Computed values

rock-salt RbI (space group Fm-3m) was studied in HSEsol, where its lattice parameter a equals 7.303 angstrom. When it is measured, a = 7.31 Å (rock salt, X-ray diffraction). Within revTPSS, B2 TiCo (space group Pm-3m) is found to have a lattice parameter a of 2.955 angstrom. In experiments on it, a = 2.986 Å (CsCl type). BaCrO4 (space group Pnma) was studied in DFT-r2SCAN, where its ΔHf equals -2.6 eV atom⁻¹. When it is measured, the formation enthalpy is -1446 kJ/mol (298 K). EuCdGeS4 (space group Ama2, orthorhombic) was studied in DFT-PBE (remark: in its own antiferromagnetic order), where its magnetization M equals 0.0 μB/atom. Within r²SCAN+D4, rhombohedral titanium trifluoride is found to have a V/N of 14 A^3/atom. In experiments on it, the volume is 14.53 Å³/atom (diffraction). Within AM05, MnB4 (manganese tetraboride) (space group P2_1/c, monoclinic) is found to have a compression modulus of 293 GPa. Experiment gives MnB4 (P21/c) a bulk modulus of 254 GPa (monoclinic, Peierls-distorted, synchrotron powder X-ray diffraction in diamond anvil cell). CaB6 (calcium hexaboride) (space group Pm-3m, cubic) was studied in SCAN, where its theoretical electronic band gap equals 0.0 eV. Experiment gives it a band gap of 1.15 eV (cubic hexaboride, single crystal, ARPES combined with RIXS and x-ray absorption). Within rev-vdW-DF2, BaMn2P2 (space group I4/mmm) is found to have a compression modulus of 91 GPa.